Compound, Symmetry, System, Functional, Remark, Result, experiment
lead(II) iodide (PbI2), -, atomically thin sheet, HSEsol, -, IP 7.12 eV, -
Zr2SrBaO6, "Pm, No. 6", -, rigid-ion Morse (force field), doubtful, lowest zone-center optical phonon frequency (negative if imaginary) -25.28 cm⁻¹, -
anatase (titanium dioxide), -, -, r²SCAN, -, volume per atom 11.4 Å3/atom, volume = 12.01 Å³/atom (diffraction)
Nb2CoPb3O9, "Cm, No. 8", -, r²SCAN, -, net magnetic moment μ 0.20 μB/atom, -
SrSc2HfO6, Imm2, -0.75% biaxial strain in the (001) plane, GGA-PBEsol, -, longest Hf–X distance (X = first-shell neighbor) 2.079 angstrom; strain component in the direction normal to (001) 0.548 %, -
TaTi2HfSi4, "Pmmm, No. 47", -, PET-OMAD-S (machine-learned potential), without LO-TO splitting, highest-frequency Γ mode without LO–TO splitting 377 cm⁻¹, -
TaScBa2O6, "Pmm2, No. 25", -, GGA-PBE, doubtful: it includes the strain energy of another functional's geometry, formation energy per atom -3.16 eV/atom, -
Pb3GeSn2, "P3m1, No. 156", -, GGA-PBE, -, calculated density 6.835 g cm⁻³; average distance from each atom to its closest neighbor 2.845 angstrom; lattice parameter a 4.728 angstrom; unit-cell parameter c 11.69 angstrom; mean bond length between the Pb site and its 4 nearest neighbours 2.922 angstrom, -